Computed values

TaNbMo<sub>2</sub>Al<sub>12</sub> [Pmmm, #47], -3% (001) biaxial strain / PBEsol / V/N: 14.5 Å³/atom
MnCoNiPb [F-43m, #216] / SevenNet-l3i5 (machine-learned potential) / V/N: 14.3 Å³/atom
Cd<sub>2</sub>SSe [P-4m2, #115] / PBEsol / V/N: 26.1 Å³/atom
Co<sub>5</sub>PdNi<sub>4</sub> [P3m1, #156], -1.5% (0001) biaxial strain / PBEsol / V/N: 10.7 Å³/atom
CdZn2SeTe2 [Cm], +1.2% biaxial strain in the (010) plane / Stillinger-Weber (force field) / V/N: 28.4 Å³/atom
YScInN<sub>3</sub> [C2/m, #12], ordered C2/m structure with 71% unlike-atom pairs / r2SCAN / V/N: 13.0 Å³/atom
PbGeO<sub>2</sub> [Cm, #8], under an applied pressure of 4 GPa / LDA / V/N: 14.8 Å³/atom
GeBi<sub>2</sub>Ga<sub>2</sub>Te<sub>7</sub> [P3m1, #156], under an applied pressure of 6 GPa / LDA / V/N: 25.3 Å³/atom
AuPd<sub>3</sub>Sn<sub>4</sub> [C2/m, #12] / PBE / V/N: 21.3 Å³/atom
AgIn<sub>2</sub>N [P4/mmm, #123] / SevenNet-0 (machine-learned potential) / V/N: 24.3 Å³/atom
Ge<sub>2</sub>SbGaS<sub>5</sub> [P3m1, #156] / rev-vdW-DF2 / V/N: 20.7 Å³/atom
VMoN<sub>2</sub> [P-6m2, #187] / MACE-MPA-0 (machine-learned potential) / V/N: 9.5 Å³/atom
IrPt [Pm-3m, #221] / PW91 / V/N: 15.4 Å³/atom
NaCuB<sub>2</sub>Te<sub>4</sub> [I422, #97] / PBEsol / V/N: 21.4 Å³/atom
Ti5Nb3 [Pm] / LDA / V/N: 16.5 Å³/atom
CaFeOS [Cmc2<sub>1</sub>, #36], -1% (001) biaxial strain / PBE / V/N: 16.8 Å³/atom [measured: unstrained CaFeOS (P63mc): volume 17.29 Å³/atom (293 K, diffraction)]
B20 RuGe [P213] / LDA / V/N: 13.9 Å³/atom
Mn<sub>3</sub>CoNi<sub>4</sub> [Cmmm, #65] / MEAM (force field) (remark: doubtful: it relaxed to a cell whose proportions differ from the given one's by over 8%) / V/N: 11.5 Å³/atom
Pt3NiAl4 [R3] / EAM (force field) / V/N: 14.8 Å³/atom
SrSnSi2 [P4/mmm], at 0.5 GPa / PBE / V/N: 22.9 Å³/atom
Sr<sub>2</sub>FeNbO<sub>6</sub> [P4/mmm, #123] / r2SCAN+rVV10 / V/N: 12.6 Å³/atom
GdAuSn [F-43m, #216] / PBEsol / V/N: 24.9 Å³/atom
Li4OS [P-43m] / r2SCAN / V/N: 17.1 Å³/atom
MgTe [P6<sub>3</sub>mc, #186], under an applied pressure of 1.5 GPa / PBE / V/N: 33.1 Å³/atom
SnGePb4 [P3m1] / r2SCAN / V/N: 37.5 Å³/atom
PbSrZrSnO<sub>6</sub> [P4/mmm, #123] / PBEsol / V/N: 13.8 Å³/atom
delta-WN [P-6m2, #187], +2.4% (0001) biaxial strain / r2SCAN / V/N: 10.6 Å³/atom [measured: unstrained WN (P-6m2): volume 10.23 Å³/atom (diffraction)]
AlBAs2 [Cm] / PBEsol / V/N: 17.8 Å³/atom
NiCu<sub>2</sub>Zn [P4/mmm, #123], uniaxial strain ∥ [110]: +0.8% / CHGNet 0.3.0 (machine-learned potential) / V/N: 12.0 Å³/atom [measured: unstrained NiCu2Zn (P4/mmm): volume 12.01 Å³/atom (diffraction)]
hexagonal WC / PBEsol / V/N: 10.3 Å³/atom [measured: volume 10.38 Å³/atom (diffraction)]
ZnHfP<sub>2</sub> [R3m, #160] / PBE / V/N: 23.0 Å³/atom
LiSbTe2 [R-3m], -2% biaxial strain in the (0001) plane / PBE / V/N: 28.1 Å³/atom